1. Mn3Fe2Co (P3m1, trigonal): DFT (r2SCAN) atomic volume 12.6 Å^3/atom
2. CsCoO2 (I-42d, tetragonal): DFT (r2SCAN) maximum local magnetic moment 2.52 μ_B, saturation magnetisation μ_0M_s 0.00 T [measured: CsCoO2 (Cmce): ordered moment = 2.628 μB (for Co, 300 K, neutron powder diffraction)]
3. Cr3GeN (P-421m): DFT-PBE density 7.10 g/cc, ΔE vs. competing phases 10 meV atom⁻¹, crystal binding energy relative to isolated atoms 4.53 eV/atom, electronic DOS g(EF) 0.67 per eV per atom
4. W2Si2N5 (P3m1, trigonal): DFT-PBE density 8.19 g/cc, crystal binding energy relative to isolated atoms 6.52 eV/atom, electronic DOS g(EF) 0.14 per eV per atom